Simulation summary

With DFT-LDA, we obtain for Pd2Ni2GeTa (P4mm) a DOS near EF (about ±0.2 eV) of 0.435 states/eV per atom.
Calculations on Mg2ZnHg4Te7 (R3m) with PET-MAD-S 1.6 (machine-learned potential) yield an atomic volume of 34.0 Å³/atom.
With r2SCAN meta-GGA, we obtain for La4Ti3O12 (R-3) (remark: doubtful) a conduction-band effective mass of 1.79 mₑ.
Calculations on Pt2Al3 (P6_3/mmc) (at 6 GPa) with HSE06 hybrid DFT yield a calculated band gap of 0.00 eV.
Calculations on NaCa2BiO5 (Immm) with AM05 yield a conduction-band effective mass of 0.53 mₑ.
Calculations on Ba2SrScO6 (Fm-3m) (at 8 GPa) with DFT (PBEsol) yield a calculated band gap of 0.00 eV.
Calculations on KNbS3 (Amm2) with DFT-LDA yield a formation enthalpy of -1.13 eV atom⁻¹.
With DFT (PBEsol), we obtain for CsAlF4 (P4/mbm) (on the lattice of RbAlF4) a highest Γ-point phonon frequency of the simulation cell of 702.8 cm-1.
Calculations on CdZnS2 (P-4m2) (+1.6% (110) biaxial strain) with DFT (PBEsol) yield a frequency of the lowest Γ-point optical mode (negative values denote imaginary frequencies) of 44.11 cm-1.
With HSE06 hybrid DFT, we obtain for Ca3HfRh8 (P3m1) a calculated band gap of 0.00 eV.
Calculations on B19 TiPt (Pmma) with DFT (PBEsol) yield a DOS near EF (about ±0.2 eV) of 0.999 states/eV per atom and an average Fermi velocity of 3.341 10⁵ m/s.
Calculations on CdC2N2S2 (C2/c) with HSE06 hybrid DFT yield a calculated band gap of 3.87 eV.
Calculations on TiPt2S5Se (Cm) (-0.75% uniaxial strain along [100]) with r2SCAN+D3(BJ) yield an E_strain of 0.156 meV per atom and an axial stress under uniaxial loading (tensile positive) of -0.224 GPa.
With r2SCAN meta-GGA, we obtain for Mg6TiO8 (Fm-3m) (+2% uniaxial strain along [001]) a frequency of the lowest Γ-point optical mode (negative values denote imaginary frequencies) of 182.5 cm-1.
Calculations on Mg2ZnHgSSe3 (Pm) (at 2 GPa) with HSE06 hybrid DFT yield an atomic volume of 24.5 Å³/atom.
Calculations on CrBr2 (C2/m) with rVV10 yield a G_Hill of 9.98 GPa, an isotropic Young's modulus in the Voigt–Reuss–Hill (VRH) scheme of 25.91 GPa, a maximum site-projected spin moment of 3.601 μ_B and a polycrystalline Poisson's ratio ν (Hill average) of 0.298.
With r2SCAN+D3(BJ)-ATM, we obtain for C16H4Cl4N4 (P-1) an atomic volume of 12.7 Å³/atom. Experiment gives it a volume of 12.89 Å³/atom (296 K, diffraction).
Calculations on Ca4CuO5 (I4/m) with PBEsol+DMFT yield a maximum long-time d-shell magnetic moment in the paramagnetic phase of 0.929 μ_B and an instantaneous d-shell moment (maximum over sites) of 0.967 μ_B.
With RS-DDH, we obtain for ZnCdTe2 (P-4m2) a calculated band gap of 1.57 eV.
Calculations on GaBAs2 (R3m) with r2SCAN meta-GGA yield a C33 of 236.3 GPa, a C44 of 58.55 GPa, a polycrystalline Poisson's ratio ν (Hill average) of 0.212, a Vickers hardness (empirical model) of 10.16 GPa, a longitudinal wave velocity of the polycrystalline aggregate of 5.904 km/s and a shear sound speed (polycrystalline) of 3.570 km/s.
Calculations on bcc Ar (Im-3m) with HSE06+BSE yield a lowest direct exciton binding energy of 2.505 eV, a lowest bright exciton energy of 7.674 eV and a n_BSE(589 nm) of 1.393. Experiment gives Ar (solid, Fm-3m) an exciton binding energy of 2.1 eV (single crystal, n=1 Frenkel exciton) and a refractive index of 1.29 (20 K).
Calculations on In4NP2Sb (P3m1) with r2SCAN meta-GGA yield a density of 5.430 g/cm^3, a mean NN distance of 2.445 Å, a unit-cell parameter a of 4.111 Å, a lattice parameter c of 13.73 Å and a d_avg (In site to first-shell neighbours) of 2.524 Å.
With HSE06 hybrid DFT, we obtain for KHCl2 (P21/m) (on the lattice of TlHCl2) a calculated band gap of 6.69 eV.
Calculations on Ba2CuO2Cl2 (I4/mmm) with r2SCAN+rVV10 yield a DOS near EF (about ±0.2 eV) of 0.124 states/eV per atom.